{"compound": "Sc2RuTl", "space_group": "P4/mmm", "method": "r2SCAN+rVV10", "ΔEf [eV atom⁻¹]": -0.56}
{"compound": "ScMo2CN2", "space_group": "P6_3/mmc, hexagonal", "method": "r²SCAN", "V/N [Å³ per atom]": 10.4}
{"compound": "Ir2Sb", "space_group": "Fd-3m, cubic", "method": "GGA-PBE", "mass per unit volume [g/cm^3]": 15.46, "energy above the convex hull of competing phases [meV/atom]": 623, "atomisation energy per atom [eV atom⁻¹]": 5.34, "electronic DOS g(EF) [per eV per atom]": 1.02}
{"compound": "vanadinite (Pb5V3O12Cl)", "measured": "volume = 16.11 Å³/atom (diffraction)", "method": "r2SCAN+rVV10", "V/N [Å³ per atom]": 15.9}
{"compound": "AlN: AlN with 5 N added, in charge state +2, structure b4b699", "method": "r²SCAN", "total energy change from the initial state [eV]": -1.10}
{"compound": "ZnBeS2", "space_group": "Pna21", "system": "Li on Be's site", "method": "the study of a defect (r2SCAN, against HSE06's band edges, with one trapped carrier's self-interaction removed)", "ΔEf of the defect at midgap under optimal growth conditions for its formation [eV]": -0.40}
{"compound": "CaAu2S2", "space_group": "I4_1/amd, tetragonal", "method": "r²SCAN", "ΔEf [eV atom⁻¹]": -0.97}
{"compound": "PuCo3", "space_group": "C2/m, monoclinic", "method": "r²SCAN", "magnetization M [μB per atom]": 0.30}